Calculated properties

formula; space group; case; theory; remark; result; measured
LaPb2TaO6; C2/m; -; DFT (r2SCAN); -; CBM effective mass 0.38 mₑ; -
Cu2AuAg; Pmm2; +1% equibiaxial strain in (001); LDA (VWN); doubtful; electronic density of states near the Fermi level (within about 0.2 eV) 0.291 states/eV per atom; -
ordered Sc0.5Ga0.5N; P4/mmm; -; PET-MAD-S 1.6 (machine-learned potential); -; ΔHf -1.14 eV per atom; -
Au3SbS3; R3c; -; DFT-LDA; -; calculated band gap Eg 0.76 eV; -
ordered NbS0.75Se1.25; P3m1; -3% equibiaxial strain in (0001); GFN1-xTB (tight binding); doubtful: the average over energy may be far from the value at the Fermi level itself, and can even change the other way; electronic density of states near the Fermi level (within about 0.4 eV) 1.032 states/eV per atom; -
CsFeS2; Immm; -; DFT (PBE); -; mean atomic volume 30.0 Å³ per atom; volume 28.79 Å³/atom (diffraction)
beta-gallium monoselenide; P63/mmc; -; DFT-LDA; -; directionally averaged hole effective mass (harmonic mean) 0.195 mₑ; hole mass 0.2 m_e (hexagonal, along c)
KTlTeCl6; P4/nmm; -; PET-OMat-S (machine-learned potential); -; "ω_max(Γ) of the simulation cell 283.2 1/cm; energy per atom referenced to the F-43m atomic arrangement 0.296 meV/atom"; -
iron platinum (FePt); Pm-3m; -; WC; not the ground state; magnetization M 1.72 μ_B/atom; FePt (P4/mmm): saturation moment per atom 1.7 μB (magnetization)
PF4I; P4/nmm; -; DFT (PBE); -; CBM effective mass 0.53 mₑ; -
PFeNi2O6; R3; -; DFT-LDA; -; maximum spin magnetic moment on a single atom 1.408 μB; -
HfNbZr2O8; I-42m; -; MACE-MPA-0 (machine-learned potential); -; "single-crystal elastic constant C11 385.1 GPa; single-crystal elastic constant C12 134.3 GPa; single-crystal elastic constant C13 104.0 GPa; single-crystal elastic constant C33 345.4 GPa; single-crystal elastic constant C44 22.00 GPa"; -